| Compound | Space group | Case | Functional | Remark | Result | measured |
|---|---|---|---|---|---|---|
| InGaP2 | Cm | Sn substituting for In (site 1 of 2), 25% Sn | mBJ | - | computed maximum bandgap in the neighbourhood of the Fermi energy 1.259 eV; computed E_LUMO − E_HOMO 0.000 eV | undoped Ga0.5In0.5P (alloy, F-43m): band gap = 1.98 eV |
| tetragonal Y2CdSe4 | No. 141 | substitutional P impurity at the Se site (PSe), 1 in 16 | HISS | doubtful | computed maximum bandgap in the neighbourhood of the Fermi energy 0.723 eV; computed E_LUMO − E_HOMO 0.723 eV; total spin moment m_s of the cell 1 μB | - |
| CdAl2SnO6 | R3 | neutral Cd vacancy, 40-atom cell | HSE06 | - | computed maximum bandgap in the neighbourhood of the Fermi energy 2.867 eV; computed E_LUMO − E_HOMO 0.233 eV; total spin moment m_s of the cell 2 μB; maximum spin magnetic moment on a single atom 0.428 μB | - |
| monoclinic BaIn2O4 | No. 11 | - | HSE06 | - | computed maximum bandgap in the neighbourhood of the Fermi energy 3.710 eV; computed E_LUMO − E_HOMO 3.710 eV | BaIn2O4 (monoclinic, P21/c): band gap = 2.8 eV (powder, diffuse reflectance) |